- YRu2Si2 [I4/mmm]: DFT (PBEsol) C33 242.4 GPa, C44 75.68 GPa, VRH Poisson's ratio 0.283, polycrystalline P-wave velocity 6.225 km/s, aggregate shear-wave velocity VS 3.422 km/s, Debye temperature from elastic constants 448.2 K
- LiAg2Al [Fm-3m]: DFT (PBEsol) lattice constant a 6.237 Å, ρ 6.834 g/cm³, nearest-neighbor distance averaged over all atoms 2.701 Å; vs measured: a = 6.316 Å (diffraction)
- Cs2SnBr2Cl4 [I4/mmm]: DFT (PBEsol) G_VRH 6.22 GPa, VRH Young's modulus 15.72 GPa, highest zone-center phonon frequency of the computed cell 285.1 cm⁻¹, VRH Poisson's ratio 0.264, polycrystalline P-wave velocity 2.224 km/s, aggregate shear-wave velocity VS 1.259 km/s
- GaAlN2 [P4/mmm], -0.75% uniaxial strain along [110]: PBEsol on HSE06 bands + spin-orbit coupling mean mobility of electrons over crystal directions at 300 K 985.5 cm2/V·s, μn (∥ stress, 300 K) 910.7 cm2/V·s, average μe perpendicular to the stress direction at T = 300 K 1023 cm2/V·s; vs measured: Al0.5Ga0.5N (alloy, P63mc): electron mobility 74 cm²/(V s) (film, 4.4e+18 carriers per cm³, n-type, Si-In co-doped)